[PBEsol] Pt3Ag (space group R-3m): volume = 15 Å³/atom; vs measured: Pt3Ag (Pm-3m): volume = 14.83 Å³/atom (diffraction)
[PBEsol] TbPtP (space group P-6m2): net magnetic moment = 2.0 μB/atom
[HSE06] cubic perovskite SrSiO3, substitutional Ir impurity at the Si site, 25% Ir doping: net spin moment of the cell = 1 μB
[mTASK] AgZnGaTe3 (space group Cm), (010) surface, 10.8 Å film: ionization energy = 5.2 eV
[PBEsol] GeSi3C3Sn (space group P3m1), neutral H interstitial defect, 48-atom simulation cell, with respect to the elemental phases (remark: doubtful: the cells may differ in a second way, such as a distortion that only some of them made, so their differences needn't come from the stated change): formation energy = -1.6 eV
[r2SCAN] Fr2NbBr6(110) slab (space group Fm-3m), 15.2 Å slab: computed band gap = 0.0 eV
[r2SCAN] Sr5Sn2, (001) film, approximately 8 Å thick: ionization energy = 2.9 eV
[r2SCAN] FeNb2O6(001) slab (space group C2/m), 6.0 Å slab: largest spin moment on one atom = 3.436 μB
[r2SCAN] Bi3Te4 (space group Cmmm): volume = 37 Å³/atom
[r²SCAN+rVV10] Be4CoAl (space group F-43m), substitutional Ir impurity at the Co site, site fraction 1/8: substitution energy = -1.6 eV
[rev-vdW-DF2] TiHfCN (space group Pmm2): density of states within about 0.4 eV of the Fermi level = 0.283 states/eV per atom
[vdW-DF3-opt2] Au3Cu, (0001) film, about 12 Å thick ({0001} on the underlying hexagonal axes), with Ag for the outermost Au: computed band gap = 0.0 eV
[LDA] 3R beta-CuCNS (space group R3m), substitutional Mn impurity at the Cu site, site fraction 1/8: net spin moment of the cell = 4 μB, largest spin moment on one atom = 3.486 μB
[r²SCAN+D3(BJ)-ATM] La3Pt2Ge4(010) slab (space group C2/m), 4.3 Å slab: density of states within about 0.2 eV of the Fermi level = 0.758 states/eV per atom
[rSCAN] La3Rh2PtSn3 (space group P31m), neutral Sn vacancy defect, supercell of 27 atoms: density of states within about 0.4 eV of the Fermi level = 0.540 states/eV per atom
[HSE12s] MgAuBiTe3 (space group P21/m), (010) surface, 8.8 Å film (remark: doubtful: it includes the strain energy of another functional's geometry): surface energy = 0.0 J/m2